tetragonal ordered Mg0.5Zn8.5P2Se2S4 in P-42m
functional: r²SCAN+rVV10
energy of formation: -0.73 eV per atom

Fe9Sn7 in R-3m
functional: r²SCAN
energy of formation: 0.07 eV per atom

Y5Ni10Cu2 in Imm2
functional: r²SCAN
volume: 15.6 Å³ per atom

Ni7CuGe2Si2 in Pm
functional: r²SCAN
shear modulus: 56 GPa
Young's modulus: 152 GPa

tetragonal Zn9O8F2 in P-4m2, (001) surface plane
functional: r²SCAN
ionization potential: 7.84 eV

rhombohedral Nb2PdS4 in R-3m, (0001) surface plane
functional: r²SCAN+rVV10
work function: 5.97 eV

CsCl-type RuSi in Pm-3m, (110) surface
functional: RPBE
remark: on (110), next to Ru
transition-state energy for splitting H2 in RPBE: 0.12 eV
energy of H2's fragments side by side in RPBE: 0.09 eV

beta′-As2Te3 in P21/m, (001) surface
functional: r²SCAN+rVV10
surface energy: 0.17 J/m²

La5Se7 in C2/m
functional: r²SCAN
energy of formation: -2.31 eV per atom

tetragonal TaO(AsO4) in P41212
functional: HSE06
theoretical band gap: 5.10 eV

monoclinic Li5AuO4 in C2/m
functional: r²SCAN
hole self-trapping energy: 0.38 eV
depth of the self-trapped hole's level: 0.98 eV

orthorhombic SrCaPd in Pnma
functional: r²SCAN
volume: 29.8 Å³ per atom

cubic Fr3SbTe3 in P213, (100) surface plane
functional: HSE06, as a correction to r²SCAN+rVV10
remark: about 0.6 eV more on a face of like energy
ionisation energy by HSE06: 4.30 eV
electron affinity by HSE06: 1.86 eV

tetragonal Li6MgTe4 in P42/nmc
functional: optB86b-vdW
net moment: 0.00 μB per atom

Pt6Cu2Be in P-31m, (0001) surface
functional: r²SCAN
surface energy: 1.02 J/m²

rhombohedral NaSrZnSiC6 in R3m
functional: r²SCAN
energy of formation: -0.15 eV per atom

tetragonal Ba2GaIrO2 in P4/nmm
functional: r²SCAN
bulk modulus: 85 GPa

orthorhombic Ir6ZnAl5 in Cmmm
functional: r²SCAN
density: 13.98 g/cm³
energy above competing phases: -9 meV/atom
cohesive energy: 6.13 eV/atom
states at Fermi level: 0.11 per eV per atom

cubic Sr7LaCu4V4O24 in P-43m
functional: r²SCAN
energy of formation: -2.48 eV per atom

SrNiIn4 in Cmcm, (130) surface, no spin
functional: r²SCAN
work function: 3.99 eV

monoclinic Th3Zr3CN5 in Cm
functional: r²SCAN
energy of formation: -1.61 eV per atom

rhombohedral NaLiTlMgSbSe4 in R3m
functional: G0W0 from r²SCAN (with r²SCAN's spin-orbit coupling added)
theoretical least direct gap by G0W0 with spin-orbit coupling: 1.19 eV
theoretical excess of the least direct gap over the band gap by G0W0 with spin-orbit coupling: 0.03 eV

tetragonal ordered BaZr0.125Ti0.875O3 in I4mm, (100) surface plane
functional: HSE06, as a correction to r²SCAN
electron affinity by HSE06: 2.14 eV
ionisation energy by HSE06 at the most stable face: 5.48 eV

hexagonal NbGe2 in P6222, point defect H_i
functional: r²SCAN
remark: in a cell of 9 atoms
binding energy of one added H atom: -0.84 eV
volume that one added H atom takes up: 3.5 Å³

Na3Ba2Th3F18 in Im-3m
functional: r²SCAN
theoretical band gap: 1.55 eV

triclinic Ba19Se21 in P-1
functional: r²SCAN+rVV10
bulk modulus: 37 GPa

WB2 in R-3m
functional: r²SCAN
bulk modulus: 322 GPa
experiment: WB2 (P63/mmc): bulk modulus 349 GPa (powder, ultrasonic)

tetragonal Ba2HfO4 in I4/mmm, element: O, temperature: 1200, vacancies: 2
functional: PET-MAD corrected by r²SCAN+U, by classical dynamics
log10 of O's tracer diffusion coefficient (or its upper limit) at 1200 K with 2% of its sites empty, in dynamics under a potential corrected by DFT: -8.19 cm²/s
log ionic conductivity of O (or its upper limit) at 1200 K with 2% of its sites empty: -2.63 log₁₀ of S/cm
activation energy of O's diffusion with 2% of its sites empty, in dynamics under a potential corrected by DFT: 1.02 eV

Pd5Al4Sn2 in P-3m1
functional: r²SCAN
volume: 16.4 Å³ per atom

cubic Zr6Pd16Zn7 in Fm-3m, (100) surface plane
functional: r²SCAN
surface energy: 1.53 J/m²

monoclinic ordered BiSbTe0.5Se2.5 in P2/m
functional: r²SCAN+rVV10
net moment: 0.00 μB per atom

Li2H4TeO6 in C2/m
functional: HSE06
theoretical least direct gap: 5.37 eV